## CoCu3In2 (space group Cm)
HSEsol results
theoretical energy band gap: 0.00 eV

## AlAgMgSe₃ (space group Cc, No. 9)
B1WC results
theoretical energy band gap: 2.29 eV

## stannite ZnCu₂GeS₄, strained +1.5% in shear between [001] and [100]
HSE06 results
theoretical energy band gap: 1.68 eV
expt.: unstrained ZnCu2GeS4 (stannite, I-42m): band gap 2.25 eV (300 K, direct)

## SnCdMg₂O₄ (space group Imm2, No. 44)
LDA results
theoretical energy band gap: 0.78 eV

## ZnHg₃Mg₂S₆ (space group P3m1, No. 156), with the lattice vectors of Cd₂Hg₃ZnS₆
TASK results
theoretical energy band gap: 1.49 eV

## N (space group C2/c, No. 15), at p = 2 GPa
HSE06+D3 results
theoretical energy band gap: 9.12 eV
expt.: N2 (Pa-3): optical gap 8.5 eV (film, 6 K, VUV absorption)

## CaMn3SiGe3O12 (space group R-3)
PBEsol results
remark: not the ground state; doubtful: the gap is so narrow that the bands may be crossed or inverted
theoretical energy band gap: 0.03 eV

## Sn₄TiZr₄Sc (space group P4/m, No. 83)
r2SCAN+SOC results
theoretical energy band gap: 0.00 eV

## Mo₇Nb (space group P4/mmm, No. 123), strained +3.6% in shear between [100] and [001]
optB88-vdW results
theoretical energy band gap: 0.00 eV

## Hf4InC2Sb (space group P-6m2)
HSE06 results
theoretical energy band gap: 0.00 eV

## Cs₂H₂SSe (space group P1̄, No. 2), P1̄ configuration, 0% heteroatomic pairs
DD-RSH-CAM results
remark: doubtful: the cells may differ in a second way, such as a distortion that only some of them made, so their differences needn't come from the stated change
theoretical energy band gap: 5.42 eV

## CoTaSc₂ (space group Imm2, No. 44), under biaxial strain of +2% in the (010) plane
r2SCAN results
theoretical energy band gap: 0.00 eV